Compound & Symmetry & System & Theory & Remark & Result & lab value \\
\hline
PdCoNi$_{6}$ & P4/mmm, No. 123 & - & PET-OMat-S (machine-learned potential) & - & Hill shear modulus 86.98 GPa; E$_{Hill}$ 227.1 GPa; elastic stiffness coefficient c$_{11}$ 264.8 GPa; elastic stiffness coefficient c$_{12}$ 159.2 GPa; elastic stiffness coefficient c$_{13}$ 158.9 GPa; elastic stiffness coefficient c$_{33}$ 268.0 GPa & - \\
HgZn3Te4 & P3m1 & - & Stillinger-Weber (force field) & - & Hill shear modulus 18.52 GPa; E$_{Hill}$ 49.40 GPa; elastic stiffness coefficient c$_{11}$ 78.76 GPa; elastic stiffness coefficient c$_{12}$ 38.47 GPa; elastic stiffness coefficient c$_{13}$ 34.15 GPa; elastic stiffness coefficient c$_{33}$ 74.88 GPa & - \\
tetragonal PbS$_{4}$Si & I$\bar{4}$ & - & PET-OMat-S (machine-learned potential) & doubtful: it relaxed to a cell whose proportions differ from the given one's by over 8% & Hill shear modulus 7.50 GPa; E$_{Hill}$ 18.64 GPa; elastic stiffness coefficient c$_{11}$ 23.52 GPa; elastic stiffness coefficient c$_{12}$ -0.63 GPa; elastic stiffness coefficient c$_{13}$ 12.14 GPa; elastic stiffness coefficient c$_{33}$ 20.75 GPa & - \\
In4PAs3 & Amm2 & - & r²SCAN+rVV10 & - & Hill shear modulus 29.85 GPa; E$_{Hill}$ 77.29 GPa; Voigt-Reuss-Hill Poisson ratio ν$_{VRH}$ 0.295; Vickers hardness (empirical model) 4.507 GPa; longitudinal acoustic velocity (polycrystalline average) 4.354 km/s & - \\
InAlPAs & Pmm2 & on the lattice of InGaPAs & PET-OMat-S (machine-learned potential) & - & Hill shear modulus 34.27 GPa; E$_{Hill}$ 86.43 GPa; Voigt-Reuss-Hill Poisson ratio ν$_{VRH}$ 0.261; longitudinal acoustic velocity (polycrystalline average) 5.082 km/s; transverse sound velocity v$_{t}$ of the polycrystalline aggregate 2.890 km/s; θ$_{D}$ from elastic constants 326.9 K & - \\
Al & Fm-3m & - & MEAM (force field) & - & Hill shear modulus 29.37 GPa; E$_{Hill}$ 78.46 GPa; energy relative to hcp -29.52 meV/atom; Voigt-Reuss-Hill Poisson ratio ν$_{VRH}$ 0.336; longitudinal acoustic velocity (polycrystalline average) 6.621 km/s; transverse sound velocity v$_{t}$ of the polycrystalline aggregate 3.293 km/s & shear modulus = 26.2 GPa (fcc), Young's modulus = 70 GPa (thin rod), Poisson's ratio = 0.34 (face-centered cubic), longitudinal speed of sound = 6.32 km/s (at 5 MHz), transverse speed of sound = 3100 m/s, or 3.1 km/s (fcc, 293 K) \\
HgZnSeTe & R3m, No. 160 & - & MACE-MPA-0 (machine-learned potential) & - & Hill shear modulus 15.51 GPa; E$_{Hill}$ 41.29 GPa; elastic stiffness coefficient c$_{11}$ 63.58 GPa; elastic stiffness coefficient c$_{12}$ 29.87 GPa; elastic stiffness coefficient c$_{13}$ 25.30 GPa; elastic stiffness coefficient c$_{33}$ 79.76 GPa & - \\
Fe$_{3}$CoNi$_{8}$ & Pmmm, No. 47 & - & SevenNet-l3i5 (machine-learned potential) & - & Hill shear modulus 84.17 GPa; E$_{Hill}$ 221.0 GPa; Voigt-Reuss-Hill Poisson ratio ν$_{VRH}$ 0.313; longitudinal acoustic velocity (polycrystalline average) 5.946 km/s; transverse sound velocity v$_{t}$ of the polycrystalline aggregate 3.105 km/s; θ$_{D}$ from elastic constants 464.6 K & - \\
AlGaNAs & Pm, No. 6 & - & PET-OMat-S (machine-learned potential) & - & Hill shear modulus 43.62 GPa; E$_{Hill}$ 109.4 GPa; Voigt-Reuss-Hill Poisson ratio ν$_{VRH}$ 0.254; longitudinal acoustic velocity (polycrystalline average) 5.401 km/s; transverse sound velocity v$_{t}$ of the polycrystalline aggregate 3.103 km/s; θ$_{D}$ from elastic constants 398.9 K & - \\
Ba$_{2}$SrTi$_{3}$O$_{9}$ & Cmmm, No. 65 & - & rigid-ion Morse (force field) & - & Hill shear modulus 89.33 GPa; E$_{Hill}$ 226.9 GPa; Voigt-Reuss-Hill Poisson ratio ν$_{VRH}$ 0.270; longitudinal acoustic velocity (polycrystalline average) 7.040 km/s; transverse sound velocity v$_{t}$ of the polycrystalline aggregate 3.952 km/s; θ$_{D}$ from elastic constants 563.0 K & - \\
Cs2ReCl6 & Fm-3m & - & PBEsol & - & Hill shear modulus 6.53 GPa; E$_{Hill}$ 16.52 GPa; elastic stiffness coefficient c$_{11}$ 18.77 GPa; elastic stiffness coefficient c$_{12}$ 8.17 GPa; elastic stiffness coefficient c$_{44}$ 7.51 GPa; max. atomic spin moment m$_{s}$ 2.286 μB & - \\
InScSe$_{3}$ & R$\bar{3}$c, No. 167 & - & SevenNet-l3i5 (machine-learned potential) & - & Hill shear modulus 18.33 GPa; E$_{Hill}$ 48.59 GPa; elastic stiffness coefficient c$_{11}$ 89.07 GPa; elastic stiffness coefficient c$_{12}$ 43.21 GPa; elastic stiffness coefficient c$_{13}$ 32.35 GPa; elastic stiffness coefficient c$_{33}$ 48.95 GPa & - \\
cubic GaSb & - & - & MACE-MPA-0 (machine-learned potential) & - & Hill shear modulus 25.32 GPa; E$_{Hill}$ 64.81 GPa; elastic stiffness coefficient c$_{11}$ 69.11 GPa; elastic stiffness coefficient c$_{12}$ 39.07 GPa; elastic stiffness coefficient c$_{44}$ 35.93 GPa; Voigt-Reuss-Hill Poisson ratio ν$_{VRH}$ 0.280 & shear modulus = 35.4 GPa (zincblende, isotropic polycrystal average), Young's modulus = 85 GPa (polycrystal, 298 K), C11 = 88.5 GPa (cubic, 298 K), C12 = 40.4 GPa (cubic, 298 K), C44 = 44.4 GPa, Poisson's ratio = 0.31 (zincblende) \\
LaScFe$_{4}$ & F$\bar{4}$3m, No. 216 & - & SevenNet-0 (machine-learned potential) & - & Hill shear modulus 18.02 GPa; E$_{Hill}$ 50.46 GPa; elastic stiffness coefficient c$_{11}$ 103.9 GPa; elastic stiffness coefficient c$_{12}$ 74.53 GPa; elastic stiffness coefficient c$_{44}$ 20.65 GPa; Voigt-Reuss-Hill Poisson ratio ν$_{VRH}$ 0.400 & - \\
HfSnTi2O8 & P2 & - & PET-OMat-S (machine-learned potential) & - & Hill shear modulus 44.94 GPa; E$_{Hill}$ 124.0 GPa; Voigt-Reuss-Hill Poisson ratio ν$_{VRH}$ 0.379; longitudinal acoustic velocity (polycrystalline average) 6.460 km/s; transverse sound velocity v$_{t}$ of the polycrystalline aggregate 2.849 km/s; θ$_{D}$ from elastic constants 407.0 K & - \\
4H-Ag & P63/mmc & started as P63/mmc & EAM (force field) & - & Hill shear modulus 29.77 GPa; E$_{Hill}$ 81.53 GPa; ΔE vs. FCC 0.74 meV/atom; Voigt-Reuss-Hill Poisson ratio ν$_{VRH}$ 0.369; longitudinal acoustic velocity (polycrystalline average) 3.711 km/s; transverse sound velocity v$_{t}$ of the polycrystalline aggregate 1.689 km/s & Ag (Fm-3m): shear modulus = 30 GPa (bulk), Young's modulus = 83 GPa (bulk reference value), Poisson's ratio = 0.369, longitudinal speed of sound = 3600 m/s (typical value), transverse speed of sound = 1.61 km/s (isotropic) \\